First-principles data

orthorhombic B₈N₇Sb [Fmm2, No. 42] was studied in DFT (PBEsol), where its theoretical lowest direct bandgap equals 1.273 eV. Within hybrid DFT (HSE06), tetragonal niobium nitride [I4₁md, No. 109] is found to have a theoretical lowest direct bandgap of 1.174 eV. LaTaO4 [Cmc21] was studied in HSE06@PBE, where its theoretical lowest direct bandgap equals 5.474 eV. rhombohedral ZrSn₃S₈ [R3̄m, No. 166] was studied in DFT (r2SCAN), where its theoretical lowest direct bandgap equals 1.088 eV. tetragonal W₃MoO₁₂ [I4mm, No. 107] (+2.4% biaxial strain in the (001) plane) was studied in PW91, where its theoretical lowest direct bandgap equals 0.230 eV. Within DFT-LDA, Ta2O5 [Cmmm] (-1.2% biaxial strain in the (001) plane) is found to have a theoretical lowest direct bandgap of 2.660 eV. Experimentally, unstrained Ta2O5 (Amm2) has a band gap of 4.0 eV (powder, diffuse reflectance). Within HSE06@PBE, Ga3AlAs4 [Pmm2] (+2% biaxial strain in the (100) plane, other dimensions held) is found to have a theoretical lowest direct bandgap of 1.164 eV. Measurements on Ga0.75Al0.25As (alloy, F-43m) find a band gap of 1.81 eV (film, 300 K, direct, reflectivity). 2H-copper gallium oxide [P6₃/mmc, No. 194] (-1% biaxial strain in the (0001) plane) was studied in WC, where its theoretical lowest direct bandgap equals 1.627 eV. When CuGaO2 (Pna21) is measured, the optical gap is 1.47 eV (at an unstated temperature, by diffuse reflectance, on a powder). Within hybrid DFT (HSE06), zinc-blende cadmium selenide (on the lattice of HgSe) is found to have a theoretical lowest direct bandgap of 1.106 eV. Experiment gives unstrained CdSe (zincblende, F-43m) a band gap of 1.67 eV. Within HSE06@PBE, cubic barium fluoride [Fm3̄m, No. 225] (on the lattice of SrF2) is found to have a theoretical lowest direct bandgap of 9.670 eV. As measured, unstrained BaF2 (fluorite, Fm-3m) has a smallest direct gap of 11.0 eV (single crystal, Γ15-Γ1 interband transition, above exciton peak, reflection spectra). cubic perovskite strontium hafnate was studied in HSE06@PBE, where its theoretical lowest direct bandgap equals 5.874 eV. Experiment gives SrHfO3 (Pnma) a band gap of 6.1 eV (film, spectroscopic ellipsometry). Within HSEsol, monoclinic MgZn₃O₄ [Pm, No. 6] is found to have a theoretical lowest direct bandgap of 2.832 eV. Measurements on MgZn3O4 (alloy, P63mc) find a band gap of 3.83 eV (film, optical absorption). Within DFT (r2SCAN), monoclinic HZO [C2/m, No. 12] is found to have a theoretical lowest direct bandgap of 5.438 eV. Within mBJ, Mg2Zn3O5 [Cm] (+0.5% uniaxial strain along [100]) is found to have a theoretical lowest direct bandgap of 3.401 eV. Experiment gives Zn0.6Mg0.4O (alloy, wurtzite, P63mc) an optical gap of 4.35 eV (film, 298 K, direct-gap plot, excitonic edge, barrier layer, optical transmittance). Within DFT (PBE), tetragonal Pb₂HfTiO₆ [P4/mmm, No. 123] (at 4 GPa) is found to have a theoretical lowest direct bandgap of 1.679 eV. orthorhombic K₄ZnP₂ [C222₁, No. 20] was studied in HSE06@PBE, where its theoretical lowest direct bandgap equals 1.823 eV. Within hybrid DFT (HSE06), tetragonal Cd₂TeSe [P4̄m2, No. 115] (-3% biaxial strain in the (001) plane) is found to have a theoretical lowest direct bandgap of 1.202 eV. trigonal calcium zirconate [P3m1, No. 156] was studied in HSE06@PBE, where its theoretical lowest direct bandgap equals 5.614 eV. Within DFT (PBEsol), cubic Ti₄PdPt₃Sn₄ [P4̄3m, No. 215] (on the lattice of Ti4PdPt3Ge4) is found to have a theoretical lowest direct bandgap of 0.870 eV. trigonal InGa₂N₃ [P3m1, No. 156] was studied in DFT-LDA, where its theoretical lowest direct bandgap equals 0.653 eV. trigonal InAlN₂ [P3m1, No. 156] was studied in GW (G₀W₀@PBE), where its theoretical lowest direct bandgap equals 2.023 eV. Measurements on Al0.5In0.5N (alloy, wurtzite, P63mc) find an optical gap of 2.56 eV (film, sputtered on sapphire, degenerate n-type 10^20-10^21 cm-3, Burstein-Moss shifted). trigonal InAlSb₂ [P3m1, No. 156] was studied in DFT (PBEsol), where its theoretical lowest direct bandgap equals 0.409 eV. Within DFT (PBE), tetragonal CaLaAlO₄ [I4mm, No. 107] (+1% biaxial strain in the (110) plane) is found to have a theoretical lowest direct bandgap of 3.365 eV. cubic cadmium sulphide [F4̄3m, No. 216] was studied in HSE06@PBE, where its theoretical lowest direct bandgap equals 1.903 eV. Experiment gives it a band gap of 2.4 eV (sphalerite).